Computed values

PBE+D3 run on MnAl2O4 spinel in Fd-3m (remark: D3 may have made this false) finished: mean atomic volume = 9.9 Å³ per atom
DFT-PBE run on Pd2In3 in P-3m1 finished: mean atomic volume = 20.7 Å³ per atom
r²SCAN+D3 run on ferberite (FeWO4) (remark: D3 may have made this false) finished: mean atomic volume = 11.0 Å³ per atom [measured: volume = 11.26 Å³/atom (diffraction)]
LAK run on Zn2MoO4(SeO3) in P21 finished: mean atomic volume = 14.2 Å³ per atom [measured: volume = 13.87 Å³/atom (293 K, diffraction)]
PET-OMat (a learned potential that was trained on PBE), at its own relaxed structure and not DFT's run on Lu5In3 in P63/mcm finished: mean atomic volume = 27.2 Å³ per atom
vdW-DF-cx run on L12 ScAl3 in Pm-3m finished: mean atomic volume = 17.0 Å³ per atom
DFT (r2SCAN) run on Pb2MnO4 in P-421c finished: mean atomic volume = 15.2 Å³ per atom [measured: volume = 14.98 Å³/atom (diffraction)]
MACE-MPA-0 (a learned potential that was trained on PBE), at its own relaxed structure and not DFT's run on Pt2Si in I4/mmm (remark: in space group Fm-3m) finished: mean atomic volume = 15.6 Å³ per atom [measured: volume = 15.49 Å³/atom (diffraction)]